First-principles data

We ran PBEsol on the CoCuSi4 (11-20) surface [No. 166] (5.8 Å thick) and found that its calculated energy band gap is 0.0 eV.
When D03 Fe3Ga is calculated with r2SCAN, the calculated energy band gap is 0.0 eV.
When RuP4 (P-1) is measured, the band gap is 0.64 eV (h, triclinic, powder, 400 to 550 K, thermal gap, twice the resistivity activation energy, resistivity vs temperature). We ran HSE06@PBE on beta-RuP4 [No. 2] and found that its calculated energy band gap is 1.9 eV.
We ran LDA on GaAlSe3 [R32] (remark: doubtful: so small a gap may close between the k-points) and found that its calculated energy band gap is 0.1 eV.
Measurements on ZnSnO3 (phase not stated) find a band gap of 3.5 eV (1e+20 carriers per cm³). When the ZnSnO3 (001) surface [No. 12] (18.0 Å thick) is calculated with PBE, the calculated energy band gap is 1.3 eV.
We ran HSE06@PBE on a (100) slab of SiO2 (slab thickness of about 8 Å) and found that its calculated energy band gap is 6.5 eV.
As measured, WMoS4 (alloy, P63/mmc) has an optical gap of 1.87 eV (1 layer, reflectance contrast at room temperature). We ran PBE on a sheet of WMoS4 [Pm] (1 layer) and found that its calculated energy band gap is 1.8 eV.
When a (110) slab of CoPt (ca. 11 Å thick, outermost platinum exchanged for silicon) is calculated with PBE, the calculated energy band gap is 0.0 eV.
When a (111) film of Ag3In (about 10 Å thick, with Cd for the outermost Ag) is calculated with PBE, the calculated energy band gap is 0.0 eV.
We ran r2SCAN+SOC on the (110) surface of TlBi [F-43m] (19.4 Å film) and found that its calculated energy band gap is 0.0 eV.
We ran optB88-vdW on a 2D sheet of LaNbN2Cl2 [No. 160] (1-layer slab) and found that its calculated energy band gap is 1.7 eV.
When the ordered NiGe0.5Si0.5 (001) surface [No. 4] (9.2 Å thick) is calculated with r2SCAN+rVV10, the calculated energy band gap is 0.0 eV.
When bulk AlP (F-43m) is measured, the band gap is 2.45 eV (300 K, indirect absorption edge). We ran HSE06 on the wurtzite AlP (10-10) surface [No. 186] (6.7 Å thick) and found that its calculated energy band gap is 2.6 eV.
When bulk ZrRuP (Pnma) is measured, the band gap is 0 eV (a metal, no gap). We ran PBE on the ZrRuP (010) surface [No. 62] (7.7 Å thick) and found that its calculated energy band gap is 0.0 eV.
When the YIn2N3 (10-10) surface [No. 164] (8.9 Å thick) is calculated with PBE, the calculated energy band gap is 0.0 eV.
We ran LDA+U on the ordered SrZr0.5Ti0.5O3 (100) surface [No. 87] (5.6 Å thick) and found that its calculated energy band gap is 3.9 eV.